Computed values

According to PBEsol+SOC, fluorite-type PtAl2 (Fm-3m) has a mean density of states in a window of roughly ±0.2 eV centred on EF of 0.392 states/eV per atom and a mean carrier speed at the Fermi energy of 9.420 10⁵ m/s.
According to optB88-vdW, the (010) ordered PtGe0.5Si0.5 surface (P2_1/m, no. 11) (7.3 Å film) has a mean density of states in a window of roughly ±0.2 eV centred on EF of 0.382 states/eV per atom.
At the rVV10 level, ordered Zr0.5Ti0.5Si2 (Amm2, no. 38) shows a mean density of states in a window of roughly ±0.2 eV centred on EF of 0.230 states/eV per atom.
According to DFT (r2SCAN), 1T-TiSe2 has a mean density of states in a window of roughly ±0.2 eV centred on EF of 0.244 states/eV per atom and a mean carrier speed at the Fermi energy of 3.920 10⁵ m/s.
At the DFT (PBE) level, AgCa (Cmcm, no. 63) shows a mean density of states in a window of roughly ±0.2 eV centred on EF of 0.596 states/eV per atom and a mean carrier speed at the Fermi energy of 5.560 10⁵ m/s.
At the DFT (PBE) level, the (111) surface of NiSi2 (Fm-3m) (12.4 Å film) shows a mean density of states in a window of roughly ±0.2 eV centred on EF of 0.315 states/eV per atom.
According to DFT (r2SCAN), the (11-20) SnTiSe surface (P3m1, no. 156) (8.4 Å film) has a mean density of states in a window of roughly ±0.2 eV centred on EF of 0.609 states/eV per atom.
According to DFT (r2SCAN), CuAg (R-3m, no. 166) has a mean density of states in a window of roughly ±0.2 eV centred on EF of 0.271 states/eV per atom and a mean carrier speed at the Fermi energy of 12.90 10⁵ m/s.
According to DFT (PBE), the (110) surface of B2 NiAl (Pm-3m) (12.1 Å film) has a mean density of states in a window of roughly ±0.2 eV centred on EF of 0.439 states/eV per atom.
At the DFT (LDA) level, the (11-20) PbCd surface (R-3m, no. 166) (11.8 Å film) shows a mean density of states in a window of roughly ±0.2 eV centred on EF of 0.492 states/eV per atom.
At the DFT (r2SCAN) level, an atomically thin sheet of Mo2WNbS8 (Pm, no. 6) (1 layer) shows a mean density of states in a window of roughly ±0.2 eV centred on EF of 0.286 states/eV per atom.
According to DFT (LDA), a sheet of 4Hb-TaSe2 (P63/mmc) (2 layers) has a mean density of states in a window of roughly ±0.2 eV centred on EF of 0.678 states/eV per atom.
At the DFT (PBE) level, the (001) pyrite-type PtSb2 surface (Pa-3, no. 205) (9.8 Å film) shows a mean density of states in a window of roughly ±0.2 eV centred on EF of 0.366 states/eV per atom.
According to r2SCAN+SOC, MoRu (P-6m2) has a mean density of states in a window of roughly ±0.2 eV centred on EF of 0.842 states/eV per atom and a mean carrier speed at the Fermi energy of 5.254 10⁵ m/s.
According to DFT (PBEsol), the (010) ordered W0.5Mo0.5 surface (Cmme, no. 67) (4.4 Å film) has a mean density of states in a window of roughly ±0.2 eV centred on EF of 0.980 states/eV per atom.
At the optB88-vdW level, a thin film exposing the (001) face of Al2CuAg2 (about 9 Å thick ({110} on the underlying tetragonal axes), with Pt for the outermost Ag) shows a mean density of states in a window of roughly ±0.2 eV centred on EF of 0.425 states/eV per atom.
At the PW91 level, SrPb (Cmcm) shows a mean density of states in a window of roughly ±0.2 eV centred on EF of 0.438 states/eV per atom and a mean carrier speed at the Fermi energy of 4.937 10⁵ m/s.
At the vdW-DF-cx level, the (100) Ga3Zr surface (I4/mmm, no. 139) (3.9 Å film) shows a mean density of states in a window of roughly ±0.2 eV centred on EF of 0.750 states/eV per atom.
At the DFT (LDA) level, MnCuCdAl (P4mm) shows a mean density of states in a window of roughly ±0.2 eV centred on EF of 0.409 states/eV per atom, a mean carrier speed at the Fermi energy of 4.980 10⁵ m/s, a spin polarisation of the electronic states near the Fermi level of -7.53 % and a maximum local spin moment of 2.995 μB.
According to DFT (PBE), PtCoGe2 (Pmn2_1, no. 31) (remark: doubtful) has a mean density of states in a window of roughly ±0.2 eV centred on EF of 0.255 states/eV per atom.
According to DFT (PBEsol), WNbGe2Si2 (C2/m, no. 12) has a mean density of states in a window of roughly ±0.2 eV centred on EF of 0.261 states/eV per atom.
According to DFT (PBEsol), a thin film exposing the (111) face of CoSi2 (about 9 Å thick) has a mean density of states in a window of roughly ±0.2 eV centred on EF of 0.705 states/eV per atom.
According to DFT (LDA), an atomically thin sheet of 2H-TaS2 (3 layers) has a mean density of states in a window of roughly ±0.2 eV centred on EF of 0.753 states/eV per atom.
According to DFT (PBE), the (010) PdTiSi2 surface (Pmc2_1, no. 26) (9.6 Å film) has a mean density of states in a window of roughly ±0.2 eV centred on EF of 0.556 states/eV per atom.
At the WC level, the (010) VCrP2 surface (Imm2, no. 44) (4.7 Å film) (remark: doubtful) shows a mean density of states in a window of roughly ±0.2 eV centred on EF of 1.337 states/eV per atom.
At the DFT (PBEsol) level, a thin film exposing the (111) face of ordered Mg0.75Cd0.25 (about 8 Å thick, with Hg for the outermost Cd) (remark: doubtful) shows a mean density of states in a window of roughly ±0.2 eV centred on EF of 0.570 states/eV per atom.
According to DFT (PBE), a sheet of NbWS4 (Pmmn) (2 layers) has a mean density of states in a window of roughly ±0.2 eV centred on EF of 0.453 states/eV per atom.
According to RPBE, fcc Ni has a mean density of states in a window of roughly ±0.2 eV centred on EF of 1.614 states/eV per atom, a mean carrier speed at the Fermi energy of 2.947 10⁵ m/s, a spin polarisation of the electronic states near the Fermi level of -79.49 % and a maximum local spin moment of 0.639 μB. As measured, it has an ordered moment of 0.62 μB (for Ni, neutron scattering).
According to DFT (r2SCAN), the (101) surface of φ-AgIn2 (I4/mcm) (11.1 Å film) (remark: doubtful) has a mean density of states in a window of roughly ±0.2 eV centred on EF of 0.355 states/eV per atom.
According to DFT (PBEsol), NbTiZr2N4 (C2/m, no. 12) has a mean density of states in a window of roughly ±0.2 eV centred on EF of 0.382 states/eV per atom.
According to DFT (PBE), the (110) ZnRuB4 surface (Pmm2, no. 25) (9.8 Å film) has a mean density of states in a window of roughly ±0.2 eV centred on EF of 0.253 states/eV per atom.
According to DFT (PBE), the (110) ReTaS2Te2 surface (Imm2, no. 44) (10.2 Å film) has a mean density of states in a window of roughly ±0.2 eV centred on EF of 0.464 states/eV per atom.